Simulation summary

TmB12C2 [#74] by r²SCAN → mean atomic volume 7.5 Å³/atom
Ru3Si [#82] by r²SCAN → mean atomic volume 13.3 Å³/atom
CuSbSe2 [#156] by r2SCAN+rVV10 → mean atomic volume 23.2 Å³/atom
NiFe2SiO6 [P-3] by r2SCAN+U → mean atomic volume 11.6 Å³/atom
Co2TaO6 [P42/mnm] by r²SCAN → mean atomic volume 9.7 Å³/atom
BeZnSrN2 [#69] by r²SCAN → mean atomic volume 13.8 Å³/atom
AlTiSe3 [P63/mmc] by r2SCAN+rVV10 → mean atomic volume 22.5 Å³/atom
monoclinic tridymite (SiO2) [Cc] by PBE0 → mean atomic volume 15.4 Å³/atom [measured: volume = 14.74 Å³/atom (298 K, diffraction)]
V6CrMg6LiO14 [#148] by r2SCAN+U → mean atomic volume 9.5 Å³/atom
NbHfLaO5 [#36] by r²SCAN → mean atomic volume 13.6 Å³/atom
Cr3PoTe3 [Cm] by r²SCAN → mean atomic volume 25.6 Å³/atom
ZnCu2Ge2 [#164] by r²SCAN → mean atomic volume 16.5 Å³/atom